Crystal; Space group; Case; Method; Remark; Result; experiment
ReWS4; -; freestanding sheet; PBE; -; "avg. NN distance rNN 2.401 angstrom; distance between the outermost atomic planes 3.265 angstrom; cell length a 3.160 angstrom; b-axis lattice constant 5.549 angstrom; mean distance d_avg of the 6 nearest atoms from the W site 2.428 angstrom"; -
ordered Sc0.5Ga0.5N; R-3m; -1.5% uniaxial strain along [0001]; PBE; -; mean lateral strain ε_lat 0.273 %; -
Cu3SbTe4; Pm-3m; -; PET-OMat-S (machine-learned potential); -; bulk modulus B 65 GPa; -
WPbSe4; P2/m; on the lattice of SnWSe4; rev-vdW-DF2; -; mean density of states in a window of roughly ±0.2 eV centred on EF 0.364 states/eV per atom; -
SnPbNF; -; freestanding sheet; PBEsol; -; "cell length a 3.585 angstrom; b-axis lattice constant 4.158 angstrom; avg. NN distance rNN 2.281 angstrom; distance between the outermost atomic planes 2.511 angstrom; shortest Pb–neighbor distance in the first coordination shell 2.388 angstrom; longest Pb–X distance (X = first-shell neighbor) 2.411 angstrom"; -
LiInO; P4/mmm; -; LDA; -; mean density of states in a window of roughly ±0.4 eV centred on EF 0.159 states/eV per atom; -
NaRb5Se3; P-62m; -; HSE06@PBE; -; calculated Eg^dir 1.923 eV; -
AsAlO3; R3m; -; PBEsol+D3(BJ); -; "harmonic mean of the directional hole effective masses 1.341 m_e; GH 61.62 GPa; polycrystalline Young's modulus (Hill) 157.8 GPa; elastic stiffness coefficient c11 276.3 GPa; elastic stiffness coefficient c12 116.6 GPa"; -
3R-MoSSe; R3m; -2% biaxial strain in the (0001) plane; GFN1-xTB (tight binding); "doubtful: it relaxed to a cell whose proportions differ from the given one's by over 8%; without LO-TO splitting"; ω_max(Γ) 372 1/cm; MoSSe (Janus 2H-type monolayer, P3m1): highest zone-centre phonon = 444 cm⁻¹ (monolayer, 10 K, Raman)
rhombohedral germanium(II) selenide; R3m; -; PBE; -; "GH 24.63 GPa; polycrystalline Young's modulus (Hill) 60.21 GPa; elastic stiffness coefficient c11 97.87 GPa; elastic stiffness coefficient c12 24.26 GPa; elastic stiffness coefficient c13 21.53 GPa"; -
LiPSe2; P4/mmm; -; PET-OMat-S (machine-learned potential); -; "GH 28.57 GPa; polycrystalline Young's modulus (Hill) 74.94 GPa; energy per atom referenced to the Cc structure 172.4 meV per atom; Poisson's ratio (Voigt–Reuss–Hill average) 0.312; longitudinal sound speed in the polycrystalline material 4.832 km s⁻¹; S-wave velocity of the polycrystalline material 2.527 km s⁻¹"; -
demicheleite-(Br) (BiSBr); Pnma; +1.2% uniaxial strain along [010]; PET-OMat-S+D3(BJ) (machine-learned potential); -; "strain energy 0.574 meV per atom; uniaxial stress (+ tensile, − compressive) 0.542 GPa"; -
Sn2CuAu; P-3m1; +1.5% uniaxial strain along [1-100]; PBEsol; -; mean lateral strain ε_lat -0.615 %; -
ditantalum pentoxide (Ta2O5); Cmmm; -; HSE03; -; calculated band-gap energy 3.4 eV; Ta2O5 (phase not stated): band gap = 3.9 eV
NbSSe; -; freestanding sheet, +0.75% uniaxial strain in its plane, at right angles to a shortest lattice vector; PBE; -; "mean density of states in a window of roughly ±0.2 eV centred on EF 0.940 states/eV per atom; strain energy 0.513 meV per atom; uniaxial stress (tension positive) 0.611 N/m"; -
CaBe3O4; Amm2; -; PBE; -; effective mass of electrons 0.53 m_e; -
CuPt-ordered Ga2PAs; R3m; -; GFN1-xTB (tight binding); -; energy relative to the P3m1 ordering with 33% unlike pairs -3.742 meV per atom; -
B20 MnSi; P213; -1% biaxial strain in the (001) plane; PET-OMat-S (machine-learned potential); -; volume per atom 11 Å³/atom; unstrained MnSi (P213): volume = 11.84 Å³/atom (diffraction)
tungsten dinitride (WN2); P-6m2; +1% uniaxial strain along [1-100]; PBEsol; -; "strain energy 1.517 meV per atom; uniaxial stress (+ tensile, − compressive) 5.213 GPa"; -
Ti2ZrHfN2; P2_1; -; PET-OMat-S (machine-learned potential); -; volume per atom 14 Å³/atom; -
GeAsSbSe4; R3m; -; vdW-DF-C09; doubtful; mean density of states in a window of roughly ±0.2 eV centred on EF 0.266 states/eV per atom; -
SnMg3S2Te2; P4/mmm; -; r²SCAN; -; heat of formation -0.9 eV atom⁻¹; -
Ti2ZrHfSe8; Pmm2; -; PBEsol; -; heat of formation -0.9 eV atom⁻¹; -
PbSi4C3Ge2; P3m1; -; GFN1-xTB (tight binding); -; volume per atom 16 Å³/atom; -